{"formula": "reedmergnerite (NaSi3BO8)", "xc": "rVV10", "bulk elastic modulus [GPa]": 76, "experiment": "bulk modulus 69.8 GPa (triclinic feldspar, B ordered in T1o, single crystal, 300 K, high-pressure single-crystal X-ray diffraction)"}